{"compound": "HfSeTe", "space_group": "P3m1, No. 156", "system": "2D form, layer number N = 1", "method": "rev-vdW-DF2", "calculated band gap [eV]": 0.0}
{"compound": "Cd2ZnS2Se", "space_group": "Imm2", "system": "(100) surface, 8.1 Å film", "method": "HSE06@PBE", "calculated band gap [eV]": 2.7}
{"compound": "AlBN2", "space_group": "Pmc21, No. 26", "method": "DFT-LDA", "calculated band gap [eV]": 4.1}
{"compound": "Si2GeN4", "space_group": "P1", "system": "Sb substituting for Ge (site 2 of 4), 1 in 4", "method": "DFT (PBE)", "net spin moment of the cell [μB]": 1, "largest spin moment on one atom [μB]": 0.215}
{"compound": "HInO2", "space_group": "Pmn21, No. 31", "system": "F-on-O substitution (FO) (4-fold site), substitution level 1/16", "method": "DFT (r2SCAN)", "substitution energy [eV]": 0.1}
{"compound": "4Ha-niobium diselenide", "method": "PBE+D3(BJ)", "remark": "doubtful", "density of states within about 0.4 eV of the Fermi level [states/eV per atom]": 0.707}
{"compound": "ordered AlTe0.5Se0.5", "system": "Sn-on-Al substitution (SnAl) (next to 1 Al and 3 Te) in a sheet, substitution level 1/18", "method": "DFT (PBE)", "lattice constant a [Å]": 3.953, "height between the outermost atoms [Å]": 5.115, "mean distance from the doped site to its 4 nearest neighbours [Å]": 2.794, "change in area per atom [%]": 0.007}
{"compound": "ordered Hf0.5Zr0.5S2", "space_group": "P21/m, No. 11", "method": "PET-OMat-S+D3(BJ) (machine-learned potential)", "formation energy [eV per atom]": -1.7}
{"compound": "GeLi2PbS4", "space_group": "I-42m, No. 121", "system": "neutral vacant Li site (VLi), 32-atom host supercell, chemical potentials taken from the elemental phases", "method": "DFT (r2SCAN)", "formation energy [eV]": 3.6}
{"compound": "AuIn2", "space_group": "P4/nmm", "system": "neutral In vacancy (next to 1 Au and 12 In), 24-atom cell, In-rich", "method": "DFT-LDA", "remark": "doubtful: it includes the strain energy of another functional's geometry", "formation energy [eV]": 0.8}
{"compound": "gray antimony (Sb)", "system": "(0001) slab, 11.0 Å slab", "experiment": "Sb (rhombohedral, R-3m): work function = 4.6 eV", "method": "DFT-LDA", "work function [eV]": 4.7}
{"compound": "zeta-Fe2N-type CV2(010)", "system": "8.6 Å slab", "method": "DFT (PBE)", "work function [eV]": 3.6}
{"compound": "ordered Zr0.5Ti0.5Si", "system": "(100) slab, ~7 Å thick, indexed on the ordered crystal's axes", "method": "DFT (r2SCAN)", "work function [eV]": 3.7}
{"compound": "O18TlW6", "space_group": "P6mm, No. 183", "system": "Nb-on-W substitution (NbW) (site 1 of 2), substitution level 1/6", "method": "revPBE", "density of states within about 0.4 eV of the Fermi level [states/eV per atom]": 0.000}
{"compound": "AsBrCaMg", "space_group": "Pmm2, No. 25", "system": "Te-on-As substitution (TeAs), substitution level 1/8", "method": "PW91", "remark": "doubtful: it includes the strain energy of another functional's geometry", "substitution energy [eV]": 0.1}
{"compound": "PtSiTi(110)", "space_group": "F-43m, No. 216", "system": "4.2 Å slab", "method": "rev-vdW-DF2", "work function [eV]": 4.3}
{"compound": "HfPtS4", "space_group": "P2/m, No. 10", "system": "2D form, layer number N = 1", "method": "rev-vdW-DF2", "remark": "doubtful: it includes the strain energy of another functional's geometry", "formation energy [eV per atom]": -1.0}
{"compound": "beta-Si3N4", "space_group": "P63/m", "system": "(0001) surface, 7.3 Å film", "method": "HSE06@PBE", "ionization energy [eV]": 6.7}
{"compound": "alpha-calcium fluoride", "system": "O-on-F substitution (OF), substitution level 1/16", "method": "DFT (PBEsol)", "net spin moment of the cell [μB]": 1}
{"compound": "Cu3In2AlO6", "space_group": "C2/m", "system": "(100) surface, 14.3 Å film", "method": "DFT-LDA", "electron affinity [eV]": 6.0}
{"compound": "LaO8Ta2Y", "space_group": "P2, No. 3", "method": "DFT (PBEsol)", "electron effective mass [electron masses]": 1.63}
{"compound": "H2Mg4O5", "space_group": "P-3m1, No. 164", "system": "2D form, layer number N = 1", "method": "DFT-LDA", "electron effective mass [electron masses]": 0.81}
{"compound": "La4Sb3", "space_group": "I-43d", "system": "Pb substituting for Sb, 16.7% Pb", "method": "DFT (PBEsol)", "remark": "doubtful", "density of states within about 0.4 eV of the Fermi level [states/eV per atom]": 0.887}
{"compound": "Ga2PAs", "space_group": "Cm", "method": "GFN1-xTB (tight binding)", "volume [Å³ per atom]": 23}
{"compound": "antimony tritelluride (Sb2Te3)", "space_group": "R-3m, No. 166", "experiment": "volume = 31.24 Å³/atom (diffraction)", "method": "PBE+D3(BJ)", "volume [Å³ per atom]": 31}
{"compound": "SSb2Te2", "space_group": "R3m, No. 160", "method": "PBE+D3(BJ)", "hole mass (harmonic mean over directions) [m_e]": 0.179}
{"compound": "wurtzite indium(III) nitride", "space_group": "P63mc, No. 186", "system": "with -1.5% equibiaxial strain applied parallel to (0001)", "experiment": "unstrained InN (P63mc): a = 3.545 Å (300 K)", "method": "DFT (PBEsol)", "lattice constant a [Å]": 3.478, "lattice constant c [Å]": 5.794}
{"compound": "ζ-Fe2N-type tungsten semicarbide", "method": "r2SCAN+SOC", "density of states within about 0.4 eV of the Fermi level [states/eV per atom]": 0.449}
{"compound": "SSeSn(110)", "space_group": "Imma, No. 74", "system": "8.0 Å slab", "method": "HSE06@PBE", "ionization energy [eV]": 6.3}
{"compound": "AlRu2Ta(110)", "space_group": "P4/mmm, No. 123", "system": "4.4 Å slab", "method": "DFT (PBEsol)", "density of states within about 0.2 eV of the Fermi level [states/eV per atom]": 0.935}
{"compound": "ClCrI2", "system": "2D form", "method": "hybrid DFT (HSE06)", "ionization energy [eV]": 7.1}
{"compound": "BrCl5CoNi2", "space_group": "Cm, No. 8", "method": "r2SCAN0", "calculated band gap [eV]": 4.9}